Simulation summary

| compound | space group | system | expt. | theory | formation energy per atom [eV atom⁻¹] |
|---|---|---|---|---|---|
| orthorhombic Th2Tc2CoNiSi4 | Ibam | - | - | DFT (r2SCAN) | -0.75 |
| BiO2 | Pna21 | - | - | DFT (r2SCAN) | -1.10 |
| Ta2MoO8 | Cmcm | - | - | r2SCAN+rVV10 | -2.65 |
| tetragonal Sr2MnO3I | P4/nmm | - | - | r2SCAN+rVV10 | -2.58 |
| orthorhombic Y2Ir2Zn | Immm | - | - | revTPSS | -0.68 |
| orthorhombic Re2OsCu | Cmcm | - | - | DFT (r2SCAN) | 0.17 |
| monoclinic Y11AgTa4O28 | P2 | - | - | r2SCANh | -3.48 |
| rhombohedral In2Ti4N3 | R-3m | nonmagnetic calculation | - | DFT (r2SCAN) | -1.39 |
| trigonal AlTe3 | P-3m1 | - | - | r2SCAN+D4 | -0.20 |
| tetragonal CuCd2ZnS4 | I-42m | - | - | DFT (r2SCAN) | -0.64 |
| trigonal MoAu2B4 | P-3m1 | - | - | DFT (r2SCAN) | 0.10 |
| hexagonal Hf4GaBi2N2 | P6_3/mmc | - | - | DFT (r2SCAN) | -0.98 |
| triclinic Al5O6(AsO4) | P1 | - | - | DFT (r2SCAN) | -2.85 |
| Ti4Ta2Sn3C4 | P-6m2 | - | - | DFT (r2SCAN) | -0.73 |
| zinc-blende MnSe | F-43m | - | MnSe (Fm-3m): formation enthalpy = -0.811 eV per atom (give or take 0.054, at 298 K, by Knudsen effusion) | hybrid DFT (HSE06) | -1.07 |
| orthorhombic Rb3Y4Cu6O4I13 | Pmma | - | - | DFT (r2SCAN) | -1.62 |